Task: estimate the r2SCAN+D4 result for Cd6S4SeTe (space group P3m1) (remark: doubtful: the gap is so narrow that the bands may be inverted).
Answer: CBM effective mass 0.11 mₑ

Task: estimate the PBEsol result for Ce2PdZnO6 (space group R-3).
Answer: volume per atom 12.1 Å3/atom

Q: What does PBEsol give for LuCo3B2 (space group P6/mmm)?
A: The electrical resistivity at 300 K is 13.9 μΩ-cm.

Task: estimate the MACE-MPA-0 (machine-learned potential) result for Nb6As5P (space group P-62m) (on the lattice of Mo6As5P) (remark: without LO-TO splitting).
Answer: ω_max(Γ) 409 cm⁻¹

Task: estimate the r2SCAN result for RbIn2TlSe4 (space group P-6m2).
Answer: hole effective mass (harmonic mean over directions) 0.790 mₑ

Q: What does PBEsol give for InAl4Sb5 (space group I-4) (at the lattice parameters of GaAl4Sb5) (remark: without LO-TO splitting)?
A: The ω_max(Γ) is 322 cm⁻¹.

Q: What does r2SCAN give for HgGaAlSeTe3 (space group P1) (remark: without LO-TO splitting)?
A: The ω_max(Γ) is 342 cm⁻¹.

Q: What does PET-MAD-S 1.6 (machine-learned potential) give for CuO (space group P42/mmc) (+3% biaxial strain in the (100) plane)?
A: The volume per atom is 11.0 Å3/atom.
In the lab, unstrained CuO (C2/c) shows a volume of 9.85 Å³/atom (diffraction).

Task: estimate the DD-r2SCANH result for AgCd2GaTe4 (space group I-42m).
Answer: calculated direct band gap 1.528 eV

Task: estimate the SCAN result for Cs2Na2SeTe (space group P4mm).
Answer: formation enthalpy -1.23 eV atom⁻¹

Q: What does AFQMC give for Al2BNP2 (space group Cm)?
A: The E_coh is 4.858 eV atom⁻¹.

Q: What does MN12-SX give for HfRuAl2 (space group F-43m) (at the lattice parameters of TiRuAl2)?
A: The calculated direct band gap is 0.721 eV.

Task: estimate the PET-OMat-S (machine-learned potential) result for PdPtGe (space group P63mc) (remark: without LO-TO splitting).
Answer: ω_max(Γ) 216 cm⁻¹

Task: estimate the HISS result for NiS (space group Fm-3m).
Answer: volume per atom 12.7 Å3/atom
As measured, NiS (R3m) has a volume of 13.96 Å³/atom (diffraction).

Q: What does PBE0 give for CsRb2NaF4 (space group Imm2) (remark: without LO-TO splitting)?
A: The ω_max(Γ) is 305 cm⁻¹.

Task: estimate the PBEsol result for Au3VSSe3 (space group R3m) (remark: doubtful).
Answer: CBM effective mass 0.49 mₑ

Task: estimate the r2SCAN+rVV10 result for Cd2Si2P3Sb (space group C2).
Answer: hole effective mass (harmonic mean over directions) 0.216 mₑ

Q: What does LDA give for Sn2GeSTe2 (space group P3m1) (pressure: 2 GPa)?
A: The volume per atom is 25.7 Å3/atom.

Task: estimate the PBEsol result for MgHgSi2P4 (space group I-4).
Answer: CBM effective mass 0.26 mₑ

Q: What does r2SCAN give for Ba2WO5 (space group Pnma) (uniaxial strain ε = +3.6% along [100])?
A: The volume per atom is 15.6 Å3/atom.

Q: What does WC give for CaPdAs2O6 (space group R3)?
A: The formation enthalpy is -1.24 eV atom⁻¹.

Task: estimate the PET-OMAD-S (machine-learned potential) result for Cu2HgGeSe2Te2 (space group Fmm2) ((010) in-plane biaxial strain of +0.8%).
Answer: E_strained − E_unstrained 0.990 meV/atom and average in-plane stress (σxx + σyy)/2 (tensile > 0) 0.763 GPa

Task: estimate the r2SCAN result for ZrNi2P2 (space group I4/mmm) (+1% biaxial strain in the (100) plane, other dimensions held).
Answer: lowest zone-center optical phonon frequency (negative if imaginary) 140.6 cm⁻¹

Task: estimate the HSE06+D3 result for ZrSSe (space group P21/m) ((100) in-plane biaxial strain of -1.5%).
Answer: calculated direct band gap 1.364 eV, E_strained − E_unstrained 5.388 meV/atom and average in-plane stress (σxx + σyy)/2 (tensile > 0) -2.304 GPa